DFT results

Compound  Symmetry  System  Theory  Remark  Result  lab value
potassium triniobate (KNb3O8)  Cmcm  -  HSE06  -  cell parameter a 3.783 angstrom; b-axis length 21.479 angstrom; c lattice constant 8.971 angstrom  a = 3.799, b = 21.16, c = 8.903 Å (diffraction, on the paper's own axes)
chalcopyrite CdSnP2  I-42d  on the r2SCAN+rVV10 structure  r2SCAN  of the electrons alone, at long wavelengths  RI 3.26; double refraction 0.0451  refractive index 3.1 (chalcopyrite, at 1600 nm)
Ba3MgNb2O9  P-3m1  -  BLYP  -  calculated lowest direct bandgap 2.97 eV  -
BaGd2CuO5  Pnma  -  PBE  -  cell parameter a 12.356 angstrom; b-axis length 5.757 angstrom; c lattice constant 7.325 angstrom  a = 12.321, b = 5.724, c = 7.226 Å (diffraction, on the paper's own axes)
calcium zinc oxysulfide (CaZnOS)  P63mc  -  PBEsol  -  enthalpy of formation -1.92 eV per atom  -
titanium(II) bromide (TiBr2)  P-3m1  -  PBEsol  it relaxed far from the starting structure; in its own antiferromagnetic order  magnetization M 0.00 μB/atom  -
neodymium sesquitelluride (Nd2Te3)  Pnma  -  HSEsol  -  volume 31.6 Å^3/atom  volume 31.72 Å³/atom (153 K, diffraction)
gamma titanium monoaluminide  -  -  SCAN  -  cell parameter a 2.802 angstrom; c lattice constant 4.112 angstrom  TiAl (tetragonal P4/mmm): a = 2.826, c = 4.074 Å (phase in multiphase Dy-doped Ti-Al alloy, XRD Rietveld refinement)
hexagonal perovskite Ba5Ta4O15  -  -  PBE  -  calculated lowest direct bandgap 3.18 eV  -
Pt  Fm-3m  -  LAK  -  site-resolved spin magnetic moment of Pt 0.59 μB  -
tetragonal pentavanadium trisilicide  -  -  AM05  -  volume 12.6 Å^3/atom  volume 13.21 Å³/atom (diffraction)
Tl2Ba2CaCu2O8  I4/mmm  -  LAK  -  site-resolved spin magnetic moment of Cu 0.54 μB  -